First-principles data

## Ba3SrTa2O9 (P-3m1)
PBEsol results
mean electronic relative permittivity: 4.460
long-wavelength refractive index (mean over directions): 2.112
birefringence (extraordinary less ordinary index): -0.077

## Al2SiO5 (Cmcm)
r2SCAN+D4 results
mean electronic relative permittivity: 2.947
long-wavelength refractive index (mean over directions): 1.717
experiment: Al2SiO5 (sillimanite, Pnma): refractive index 1.666 (at 589 nm, mean over directions)

## NaH3Si2O6 (Fdd2)
AK13 results
mean electronic relative permittivity: 2.144
long-wavelength refractive index (mean over directions): 1.464
experiment: refractive index 1.523 (at 589 nm, greatest principal value)

## Lu8O8H3F5 (R3m)
PBEsol results
mean electronic relative permittivity: 3.994
long-wavelength refractive index (mean over directions): 1.998
birefringence (extraordinary less ordinary index): -0.040

## Mg4ZrTi3O12 (P-1)
PBEsol results
mean electronic relative permittivity: 5.752
long-wavelength refractive index (mean over directions): 2.398

## RbLiSnF6 (P312)
SOGGA results
mean electronic relative permittivity: 1.956
long-wavelength refractive index (mean over directions): 1.399
birefringence (extraordinary less ordinary index): -0.015

## Mg4PbSe5 (Imm2)
PBEsol results
mean electronic relative permittivity: 5.607
long-wavelength refractive index (mean over directions): 2.368

## Hg8N4I3Cl (P-3m1)
PBEsol results
remark: doubtful
mean electronic relative permittivity: 6.149
long-wavelength refractive index (mean over directions): 2.480

## CaMgC3 (Pmn21)
PBEsol results
mean electronic relative permittivity: 6.492
long-wavelength refractive index (mean over directions): 2.548

## V2Co2SiGe (P-4m2)
PBEsol results
remark: doubtful
mean electronic relative permittivity: 28.17
long-wavelength refractive index (mean over directions): 5.308

## InSnBr3 (R-3)
PBEsol results
remark: doubtful
mean electronic relative permittivity: 5.436
long-wavelength refractive index (mean over directions): 2.332

## K4LiCuAsSb (Cm)
PBEsol results
remark: doubtful
mean electronic relative permittivity: 6.663
long-wavelength refractive index (mean over directions): 2.581

## Na2Tl3Br5 (C2/m)
GAM results
mean electronic relative permittivity: 3.949
long-wavelength refractive index (mean over directions): 1.987

## MgZn3S2Te2 (Pm)
PBEsol results
remark: doubtful
mean electronic relative permittivity: 7.215
long-wavelength refractive index (mean over directions): 2.686

## NaBa2Sr2Ta3O12 (Fmmm)
PBEsol results
mean electronic relative permittivity: 4.709
long-wavelength refractive index (mean over directions): 2.170

## CaIn2As2O7 (R32)
LDA results
mean electronic relative permittivity: 3.608
long-wavelength refractive index (mean over directions): 1.899